Computed values

Formula & Space group & Case & measured & Method & Computed band gap [eV] \\
\hline
magnesium nickel sulfide (MgNi4S6) & R-3, No. 148 & uniaxial [0001] strain of -1% & - & PBEsol & 0.00 \\
rock-salt RbF & - & (110) in-plane biaxial strain of -3% & unstrained RbF (Fm-3m): band gap = 10.3 eV & PBE+D4 & 5.57 \\
ordered Ba0.5Sr0.5TiO3 & P4/mmm, No. 123 & (110) in-plane biaxial strain of +1.2% & Ba0.5Sr0.5TiO3 (alloy, Pm-3m): optical gap = 3.05 eV (film, spin-coated at 5500 rpm on Si, annealed at 850 C, Tauc plot from reflectance) & LDA & 1.66 \\
scandium titanium oxide (Sc2Ti2O7) & C2/m, No. 12 & uniaxial [100] strain of +1.5% & - & PBEsol & 3.71 \\
Al6N5As & Cm & - & - & HSE06 & 0.69 \\
GeO2 & P6422, No. 181 & - & GeO2 (rutile, P42/mnm): band gap = 4.68 eV (10 K, optical absorption) & HSE03 & 5.01 \\
Ta2NbC3 & Amm2 & - & - & PBEsol & 0.00 \\
barium strontium tin oxide (Ba2SrSn3O9) & P4/mmm, No. 123 & - & - & PBEsol & 0.96 \\
ordered RbCl0.8I0.2 & P4/mmm, No. 123 & P = 0.5 GPa & - & r²SCANh & 5.14 \\
hafnium tin oxide (HfSnO4) & Cmmm, No. 65 & - & - & HSE06@PBE & 4.18 \\
ordered Zr0.5Ti0.5Br1.5Cl1.5 & P31m, No. 157 & - & - & r²SCAN+rVV10 & 0.00 \\
Ge4SSe2Te & Pm & +2% biaxial strain in the (001) plane, other dimensions held & - & r²SCAN+rVV10 & 0.93 \\
ordered NbS0.5Se1.5 & P-3m1, No. 164 & - & - & GFN1-xTB (tight binding) & 0.00 \\
Mg2TiGeO6 & R3, No. 146 & - & - & GW (G0W0@PBEsol) & 5.41 \\
4H-SnS2 & - & - & band gap = 2.22 eV (4-layer polytype, optical absorption) & HSEsol & 1.86 \\
SiO2 & P6222 & - & SiO2 (α-quartz, P3121): band gap = 8.9 eV & PBEsol & 5.61 \\
ordered Ga0.8Al0.2P & I-4, No. 82 & - & - & PBEsol & 1.48 \\
HfSiO4 & I41/amd, No. 141 & +1.12% [100]/[001] shear strain & unstrained HfSiO4 (amorphous): band gap = 6.0 eV & HSE06@PBE & 7.26 \\
potassium sodium vanadium fluoride (KNaVF6) & F-43m, No. 216 & (001) in-plane biaxial strain of +2% & - & PBE & 0.00 \\
wurtzite InN & - & - & band gap = 0.67 eV & HSE06 & 0.72 \\
zinc-blende ZnO & - & - & band gap = 3.27 eV (zinc blende) & GW (G0W0@PBE) & 1.91 \\
PbCdS2 & P3m1 & - & - & HSE06@PBE & 1.87 \\
yttrium aluminum nitride (YAl5N6) & R32, No. 155 & - & - & LDA & 2.59 \\
MgSiN2 & P3m1, No. 156 & - & MgSiN2 (wurtzite-type superstructure, orthorhombic, Pna21): band gap = 5.6 eV (powder, X-ray absorption and emission spectroscopy) & HSE06 & 2.73 \\